At the r2SCAN meta-GGA level, Mg₁₆Co₁₅SnGe₁₆ (space group #121) shows a formation energy per atom of -0.17 eV per atom.
At the PBEsol ΔSCF, scaled to measurement level, RbYO₂ (space group #166) shows an est. first 4f-to-5d transition energy of Ce(III) in absorption of 2.31 eV.
At the r2SCAN meta-GGA level, Sc₂AlB₂ (space group #65) shows an average volume per atom of 13.5 A^3/atom.
In the lab, Fe(SCN)2 (C2/m) shows an ordered moment of 4.95 μB (for Fe, 10 K, neutron powder diffraction). At the r²SCAN+rVV10 level, ferrous thiocyanate (space group #12) shows a largest atomic magnetic moment of 3.22 μ_B, a spontaneous magnetization of 0.00 T and a magnetic energy difference ΔE = E_other − E_FM (lowest-energy other order) of -15 meV per magnetic atom.
At the r2SCAN meta-GGA level, Ir₂HfSi (space group #63) shows a computed band-gap energy of 0.00 eV.
According to HSE06 hybrid DFT, ZnBeO₂ (space group #122) has a computed E_g^dir of 4.62 eV.
According to r2SCAN meta-GGA, Fe30Pd23 (space group R-3) has a largest atomic magnetic moment of 3.27 μ_B, a spontaneous magnetization of 1.56 T, an abs((N_↑ − N_↓)/(N_↑ + N_↓)) at E_F of 63 % and a magnetic energy difference ΔE = E_other − E_FM (lowest-energy other order) of 38 meV per magnetic atom.
According to r2SCAN meta-GGA, Mg₃Ag₆In (space group #11) has an average volume per atom of 18.1 A^3/atom.
According to r²SCAN+U, Ga₇AlMo₈O₃₂ (space group #42) has a magnetization M of 0.00 μB/atom.
According to optB86b-vdW, K₂AsP₂ (space group #70) has a computed band-gap energy of 0.89 eV.
According to DD-r²SCANH with spin-orbit coupling, ZnBe2S3 (space group Cmc21) has an offset of the lowest direct gap above the band gap computed with DD-r²SCANH of 0.13 eV.
At the r²SCAN+rVV10 level, Y₂CoRu₃ (space group #166) shows a formation energy per atom of -0.25 eV per atom.